| Compound | Space group | System | Method | Remark | Result | lab value |
|---|---|---|---|---|---|---|
| Ga2 Hf1 N4 Zn1 | I-42m | temperature: 300 | Boltzmann equation in PET-MAD, on a structure that the potential relaxed and DFT didn't | - | coherence fraction κ_C/κ_L at 300 K (MLIP, BTE) 0.0 %; Γ_4ph/Γ_total of heat-carrying modes (300 K, BTE, ML potential) 3 %; phonon mean free path at 50% cumulative lattice thermal conductivity at 300 K (BTE, machine-learning potential) 177.1 nm; κ_ph(300 K) along a from Boltzmann transport with a machine-learned force field 52.42 W/mK; phononic thermal conductivity κ_ph parallel to the crystallographic b axis at 300 K from the BTE with a machine learning potential (MLP) 52.42 W/mK; lattice thermal conductivity along [001] at 300 K obtained by solving the BTE with MLIP force constants 48.48 W/mK | - |
| Ce1 Cl2 F6 | P-1 | - | r2SCAN+rVV10 | - | magnetization M 0.00 μB per atom | - |
| Br6 Hf1 Pb1 | R-3 | - | G0W0 with spin-orbit coupling | - | calculated energy band gap 3.86 eV | - |
| O3 W1 | Ima2 | - | r2SCAN+U | - | atomic volume 13.5 Å^3/atom | O3 W1 (P21/c): volume = 13.22 Å³/atom (diffraction) |
| PbSnTe4 | P-3m1 | - | r2SCAN+rVV10, for the best-conducting or the mean polarisation | above a zero of ε1 at 0.41 eV that is too damped to count | energy of the lowest-lying plasmon mode for the most conducting or the mean polarization 15.82 eV | - |
| C6 Cl1 K1 Na1 | R3m | - | r2SCAN+rVV10 | - | photon-energy span of the optically clear window above the lowest-lying plasmon mode 1.03 eV; width of the hyperbolic energy window 1.78 eV; chroma 56; lightness in CIE L*a*b* colour space 74; a* (CIE 1976 L*a*b*) -3; b* 56 | - |
| Rb2C6H | P-3m1 | - | r2SCAN+rVV10 | - | magnetization M 0.00 μB per atom | - |
| Ca2 Li1 N3 Si1 | C2/m | - | a learned potential, harmonic, on a structure that the potential relaxed and DFT didn't | - | MLIP-predicted lowest ω_opt(Γ) (< 0 if imaginary) -5 cm^-1; highest Γ-point phonon frequency without LO-TO splitting (machine-learning potential) 898 cm^-1; phonon ω_min over cell-doubling q (ML potential, < 0 if imaginary) -43 cm^-1; largest imaginary phonon frequency from a machine-learning potential (given as negative, 0 if none) -43 cm^-1; maximum phonon frequency (machine-learning potential) 1011 cm^-1 | - |
| Al2 Mg1 O4 | R32 | - | DFT-r2SCAN | - | E_f -2.99 eV atom⁻¹ | Al2 Mg1 O4 (spinel, Fd-3m): formation enthalpy = -3.4044 eV/atom (298 K) |
| Cl1 K1 O4 S1 Zn1 | P-1 | - | DFT-r2SCAN | - | atomic volume 20.1 Å^3/atom | - |
| Ba1 Cl4 Ga2 | P4/mmm | - | DFT-HSE06 | - | calculated E_g (direct) 2.59 eV | - |
| Ho1 In3 Te4 | R-3m | - | DFT-r2SCAN | - | atomic volume 32.3 Å^3/atom | - |
| SrPtGa6 | P4/mmm | - | r2SCAN+rVV10 | - | calculated energy band gap 0.00 eV | - |
| B2 Mg2 Pd5 Zn1 | P4/mbm | - | a learned potential, quasi-harmonic to first order, on a structure that the potential relaxed and DFT didn't | - | α_L (directional avg., 300 K, ML potential) 13.1 10⁻⁶/K; mean α_L (ML potential, 300–1000 K) 14.0 10⁻⁶/K; average Grüneisen parameter at 300 K from a machine-learning potential 2.10; α_V K_T (300 K, ML potential) 5.88 MPa/K; linear thermal expansion coefficient along the a axis at 300 K from a machine-learning potential 17.1 10⁻⁶/K; linear thermal expansivity parallel to b at T = 300 K (machine-learned force field) 17.1 10⁻⁶/K | - |
| F8 Hg2 Rb1 Ta1 | P-31c | - | DFT-HSE06 | - | optical dielectric constant 2.04; lowest optical phonon frequency ω_opt(Γ) -10 cm^-1; maximum phonon frequency ω_max at Γ (with NAC) 689 cm^-1 | - |
| Cs2Zr3O7 | P-1 | - | DD-RSH-CAM with spin-orbit coupling | - | calculated lowest direct band-to-band transition energy minus band gap in DD-RSH-CAM 0.02 eV | - |
| Br6 K2 Pt1 | I4/m | - | DFT-r2SCAN | - | calculated density 4.49 g cm⁻³; decomposition energy (negative if stable) -90 meV per atom; cohesive energy 2.87 eV atom⁻¹ | Br6 K2 Pt1 (Fm-3m): density = 4.66 g/cm³ |
| LaSbS3 | Pna21 | - | DFT-r2SCAN | - | calculated density 4.62 g cm⁻³; decomposition energy (negative if stable) 22 meV per atom; cohesive energy 4.46 eV atom⁻¹ | - |
| Cd1 Cu1 P2 Y1 | P3m1 | - | DFT-r2SCAN | - | E_f -0.82 eV atom⁻¹ | - |
| Fe1 Hf1 Sn1 | F-43m | - | DFT-r2SCAN | - | magnetization M 0.61 μB per atom | - |
| IrPtP | F-43m | - | DFT-PBEsol | - | atomic volume 14.6 Å^3/atom | - |
| O3 Sb2 | Pnma | - | DFT-r2SCAN | - | mean effective mass m* of the heavier charge carrier 0.97 m₀; ⟨m*⟩(heavier carrier)/⟨m*⟩(lighter carrier) 1.01 | - |
| BaGe3 | P63/mmc | wavelength: 633, thickness: 10 | PBEsol, for the best-conducting or the mean polarisation | - | energy of the lowest-lying plasmon mode for the most conducting or the mean polarization 11.83 eV | - |
| Ga2SiAs2 | Imm2 | - | DFT-r2SCAN | - | atomic volume 22.2 Å^3/atom | - |
| Ge1 P1 S1 | Cmcm | - | DFT-r2SCAN | - | magnetization M 0.00 μB per atom | - |
| MgZnSiP3 | Cc | - | DFT-r2SCAN | - | E_f -0.31 eV atom⁻¹ | - |
| Li1 Na1 O4 W1 | Cmcm | - | DFT-r2SCAN | - | calculated energy band gap 5.47 eV | - |
| Ba2 Mg1 O6 Te1 | Fm-3m | - | DFT-HSE06 | - | calculated E_g (direct) 3.94 eV | - |
| Na1 S4 Sn1 Ta2 | P3m1 | - | DFT-r2SCAN | - | E_f -1.15 eV atom⁻¹ | - |
| Cl2 In2 Se1 Te1 | Cm | - | derived from perturbation theory for the dielectric response (r2SCAN) | - | Δn (in-plane) 0.230 | - |
| La1 S1 Y1 | P4/nmm | - | DFT-r2SCAN | - | magnetization M 0.16 μB per atom | - |
| Ag2 Cs1 P1 S4 | Ama2 | - | r2SCAN+rVV10 | - | magnetization M 0.00 μB per atom | - |